{"formula": "PbSnO2", "sg": "P4mm", "case": "+1% uniaxial strain along [001]", "xc": "PBE+D3(BJ)", "E(ε) − E(0) [meV per atom]": 0.040, "tension-positive uniaxial stress [GPa]": 0.283}
{"formula": "wurtzite BN", "xc": "LDA (VWN)", "theoretical band-gap energy [eV]": 4.97, "experiment": "BN (hexagonal, P63/mmc): band gap 6.0 eV (direct)"}
{"formula": "Sc2MnFeO6 (scandium manganese iron oxide)", "sg": "R3, #146", "xc": "RPBE", "remark": "doubtful: it includes the strain energy of another functional's geometry", "formation energy [eV atom⁻¹]": -2.44}
{"formula": "MoS2", "case": "sheet, on the lattice of MoSe2", "xc": "HSE06@PBE", "remark": "doubtful: the step to a band edge, which was taken from another method's bands, may not hold here", "theoretical min. direct gap [eV]": 1.956}
{"formula": "CoNi2Pd intermetallic", "sg": "P3m1, #156", "case": "on the lattice of CoNi2Cu", "xc": "PBEsol", "net spin moment [μB/atom]": 0.81}
{"formula": "Pb2ZrHfO6 (lead zirconium hafnium oxide)", "sg": "Pmm2, #25", "case": "+1.6% uniaxial strain along [001]", "xc": "CHGNet 0.3.0 (machine-learned potential)", "E(ε) − E(0) [meV per atom]": 0.780, "tension-positive uniaxial stress [GPa]": 0.934}
{"formula": "Br3 Cl3 Cs2 Pb2", "sg": "R-3m, #166", "xc": "PBEsol", "unit-cell parameter a [Å]": 8.115, "c lattice constant [Å]": 19.87, "calculated density [g cm⁻³]": 4.512, "mean nearest-neighbour distance [Å]": 3.094, "distance from lead to the closest atom in its first coordination shell [Å]": 2.806, "distance from lead to the furthest atom in its first coordination sphere [Å]": 2.934}
{"formula": "BaPbF2Br2", "sg": "R-3m", "xc": "SevenNet-0 (machine-learned potential)", "arithmetic mean of the Voigt and Reuss shear moduli [GPa]": 7.29, "Young's modulus E in the Hill approximation [GPa]": 20.32, "single-crystal elastic constant C11 [GPa]": 52.92, "single-crystal elastic constant C12 [GPa]": 33.68, "single-crystal elastic constant C13 [GPa]": 22.28, "single-crystal elastic constant C33 [GPa]": 35.45}
{"formula": "Pb3HfTi2O9 (lead hafnium titanium oxide)", "sg": "P4mm, #99", "xc": "PBE", "electron effective mass m* [m₀]": 0.93}
{"formula": "rock-salt HfN", "sg": "Fm-3m, #225", "xc": "PBE", "volume [Å³/atom]": 11.8, "experiment": "volume 11.53 Å³/atom (diffraction)"}
{"formula": "Ru3MnO8 (ruthenium manganese oxide)", "sg": "C2/m, #12", "case": "-1.5% biaxial strain in the (001) plane", "xc": "PBE", "distance from oxygen to the furthest atom in its first coordination sphere [Å]": 1.994, "perpendicular strain ε_⊥ along the (001) normal [%]": 2.123}
{"formula": "ErTb2FeP2 (erbium terbium iron phosphide)", "sg": "Pnma, #62", "xc": "PBE", "volume [Å³/atom]": 20.1}
{"formula": "YGa2Al3N6 (yttrium gallium aluminum nitride)", "sg": "P3m1, #156", "case": "+1% biaxial strain in the (11-20) plane", "xc": "PBE", "remark": "doubtful", "hole conductivity effective mass (directional harmonic mean) [m₀]": 0.559}
{"formula": "C49 TiSi2", "sg": "Cmcm", "xc": "PBE", "unit-cell parameter a [Å]": 3.546, "b lattice parameter [Å]": 13.56, "c lattice constant [Å]": 3.579, "calculated density [g cm⁻³]": 4.014, "mean nearest-neighbour distance [Å]": 2.504, "experiment": "density 3.85 g/cm³ (C49, X-ray); TiSi2 (Cmcm): a = 3.55, b = 13.49, c = 3.55 Å (film, X-ray diffraction, on the paper's own axes)"}
{"formula": "Mg2CdZn3O6", "sg": "P3m1", "xc": "PBE", "remark": "doubtful", "total (electronic + ionic) dielectric constant": 21.7}
{"formula": "PdPt3O3Te", "sg": "Pm", "xc": "r2SCAN", "formation energy [eV atom⁻¹]": -0.21}
{"formula": "WS2 (tungsten sulfide)", "case": "nanosheet, +1% biaxial strain in its plane", "xc": "PBEsol", "ionization potential (IP) [eV]": 5.75}
{"formula": "V2O2Se", "sg": "I41md", "case": "on the lattice of V2O2Te", "xc": "PBEsol", "net spin moment [μB/atom]": 0.44}
{"formula": "MoSn2 intermetallic", "sg": "P6_222, #180", "xc": "MACE-MPA-0 (machine-learned potential)", "formation energy [eV atom⁻¹]": 0.22}
{"formula": "C1 Ge3 Si4", "sg": "P-43m, #215", "case": "+3% biaxial strain in the (111) plane", "xc": "PBEsol", "unit-cell parameter a [Å]": 5.317, "calculated density [g cm⁻³]": 3.785, "mean nearest-neighbour distance [Å]": 2.162, "distance from germanium to the closest atom in its first coordination shell [Å]": 2.370, "distance from germanium to the furthest atom in its first coordination sphere [Å]": 2.417, "perpendicular strain ε_⊥ along the (111) normal [%]": -1.303}
{"formula": "Ca3Pb intermetallic", "sg": "Pm-3m, #221", "case": "-1% biaxial strain in the (110) plane", "xc": "WC", "remark": "doubtful: the average over energy may be far from the value at the Fermi level itself, and can even change the other way", "average DOS within approximately ±0.2 eV of the Fermi level [states/eV per atom]": 0.654, "average v_F [10⁵ m/s]": 1.771}
{"formula": "Hf1 O4 Si1", "sg": "I-4m2, #119", "xc": "SevenNet-l3i5 (machine-learned potential)", "remark": "without LO-TO splitting", "highest-frequency Γ mode without LO–TO splitting [1/cm]": 776, "experiment": "Hf1 O4 Si1 (I41/amd): highest zone-centre phonon 1022 cm⁻¹ (powder, Raman spectroscopy)"}
{"formula": "Ta3AlC2 MAX phase", "case": "-3% uniaxial strain along [0001]", "xc": "MACE-MPA-0 (machine-learned potential)", "E(ε) − E(0) [meV per atom]": 12.06, "tension-positive uniaxial stress [GPa]": -9.697}
{"formula": "Cr4GaAlC2 (chromium gallium aluminum carbide)", "sg": "P-6m2, #187", "case": "-0.5% biaxial strain in the (0001) plane", "xc": "PET-MAD-S 1.6 (machine-learned potential)", "volume [Å³/atom]": 10.8}